With DFT (PBE), we obtain for CaF2-type nickel disilicide (external pressure of 8 GPa) (remark: without LO-TO splitting) a highest phonon wavenumber at q = 0 (without LO–TO splitting) of 345 cm^-1.

Calculations on WTiO4 (Cmmm) (+1.5% equibiaxial strain in (001)) with revPBE yield a DOS near E_F (about ±0.2 eV) of 0.642 states/eV per atom, an energy difference ΔE with respect to the unstrained lattice of 5.920 meV/atom and a mean in-plane stress σ_∥ (positive = tensile) of 5.586 GPa.

Calculations on Hf2MoNbO8 (Amm2) with DFT (PBEsol) yield a formation energy from the elements of -2.8 eV per atom.

With DFT (PBE), we obtain for VSiC2 (P63mc) (on the lattice of TaSiC2) a DOS near E_F (about ±0.2 eV) of 0.594 states/eV per atom.

Calculations on SrCd2As2 (P-3m1) (+2.4% equibiaxial strain in (0001)) with DFT (PBEsol) (remark: doubtful: the gap is so narrow that the bands may be crossed or inverted) yield a calculated min. direct gap of 0.097 eV.

Calculations on SnS2 (I4/m) with MACE-MPA-0 (machine-learned potential) (remark: doubtful: it includes the strain energy of another functional's geometry) yield a formation energy from the elements of -0.3 eV per atom. In experiments on SnS2 (P-3m1), the formation enthalpy is -150 kJ/mol (298 K, thermochemical tables).

With DFT (PBEsol), we obtain for Co3Ni2Si10 (R-3m) (-3% strain along the [1-100] axis, no transverse cell relaxation) a calculated band gap of 0.0 eV.

With hybrid DFT (HSE06), we obtain for Pb3ZrTi2O9 (Cmm2) (external pressure of 7.5 GPa) a calculated min. direct gap of 4.020 eV.

With PET-OMat-S (machine-learned potential), we obtain for KLaTi2O6 (I-42m) (+1.6% equibiaxial strain in (001)) an energy difference ΔE with respect to the unstrained lattice of 5.585 meV/atom and a mean in-plane stress σ_∥ (positive = tensile) of 4.495 GPa.

Calculations on Na2H2OS (Pm) (+0.8% [001] uniaxial strain) with DFT (LDA) yield a V/N of 13 Å^3/atom.

Calculations on Ga2Al2NP3 (Pm) with PET-MAD-S 1.6 (machine-learned potential) yield a V/N of 18 Å^3/atom.

With DFT (PBE), we obtain for CuFeC2O6 (R-3) (lattice fixed to that of MnFeC2O6) a net magnetization of 0.5 μB/atom.

With DFT (r2SCAN), we obtain for Cs4CdPb3Br12 (Im-3m) (-1.2% equibiaxial strain in (001)) a V/N of 39 Å^3/atom.

Calculations on In3Ga2AlP6 (P3m1) with DFT (PBEsol) yield an electron effective mass m* of 0.11 mₑ.

With r2SCAN+rVV10, we obtain for InAlO3 (R3c) (remark: doubtful: it includes the strain energy of another functional's geometry) a formation energy from the elements of -2.6 eV per atom.

With DFT (PBE), we obtain for ε-Ag3Sn (+2.4% biaxial strain in (010), no Poisson relaxation) a DOS near E_F (about ±0.2 eV) of 0.290 states/eV per atom, an energy difference ΔE with respect to the unstrained lattice of 11.11 meV/atom and a mean in-plane stress σ_∥ (positive = tensile) of 3.562 GPa.

Calculations on Sr2Zn3O5 (Immm) (at 4 GPa) with DFT (PBE) yield a unit-cell parameter a of 3.346 Å, a b of 4.219 Å, a c of 18.43 Å, a density ρ of 5.763 g/cm³, a nearest-neighbor distance averaged over all atoms of 2.123 Å and an average nearest-neighbor distance at the 8-coordinate Sr site of 2.663 Å.

Calculations on GeBiSb3S7 (P3m1) (external pressure of 1 GPa) with DFT (LDA) yield a V/N of 22 Å^3/atom.

With PBEsol+U, we obtain for a 2D sheet of ordered W0.5Mo0.5O3 (+0.5% uniaxial strain along the shortest lattice vector) (remark: doubtful) an electron affinity χ of 6.8 eV.

With DFT (PBE), we obtain for ordered Ta0.5Nb0.5 (P4/nmm) a DOS near E_F (about ±0.2 eV) of 1.467 states/eV per atom.

With PET-OMat-S (machine-learned potential), we obtain for AgNiSn2 (P-3m1) a lowest zone-center optical phonon frequency (negative if imaginary) of 87.25 cm^-1.

Calculations on a 2D sheet of W3S4Se2 with DFT (PBEsol) yield a reciprocal of the direction-averaged inverse hole effective mass of 0.440 mₑ.

Calculations on CdSbInS4 (I-4) with PET-OMAD-S (machine-learned potential) yield a lowest zone-center optical phonon frequency (negative if imaginary) of 30.31 cm^-1.

Calculations on Rb2MoCl6 (Fm-3m) with DFT (PBE) yield a net magnetization of 0.2 μB/atom.

With WC, we obtain for InSbPAs (Pmm2) (remark: doubtful) a mean magnitude of the group velocity on the Fermi surface of 6.061 10⁵ m/s.

With AM05, we obtain for SrBi2Ta2O9 (I4/mmm) (at 4 GPa) a reciprocal of the direction-averaged inverse hole effective mass of 1.477 mₑ.

Calculations on cubic strontium titanium trioxide (+2% equibiaxial strain in (001)) with rigid-ion Morse (force field) yield a V/N of 12 Å^3/atom. Experimentally, unstrained SrTiO3 (Pm-3m) has a volume of 11.85 Å³/atom (diffraction).

With DFT (r2SCAN), we obtain for TaNbCN (P4/mmm) (+2.4% biaxial strain in (100), no Poisson relaxation) a nearest-neighbor distance averaged over all atoms of 2.242 Å, a smallest first-neighbour distance of nitrogen of 2.242 Å and a distance from nitrogen to the furthest atom in its first coordination sphere of 2.282 Å.

With MACE-MPA-0 (machine-learned potential), we obtain for LiC (Immm) (-2% equibiaxial strain in (001)) (remark: without LO-TO splitting) a highest phonon wavenumber at q = 0 (without LO–TO splitting) of 1771 cm^-1. As measured, unstrained LiC (Immm) has a highest zone-centre phonon of 1872 cm⁻¹ (powder, Raman at room temperature).

With DFT (LDA), we obtain for Sr3HfSn2O9 (P4/mmm) a calculated band gap of 1.9 eV.

With SevenNet-l3i5 (machine-learned potential), we obtain for LaFe3Si2 (P6/mmm) a bulk modulus K of 136 GPa.

With PBEsol+U, we obtain for chromic fluoride (R-3c) (ferromagnetic) a net magnetization of 0.8 μB/atom.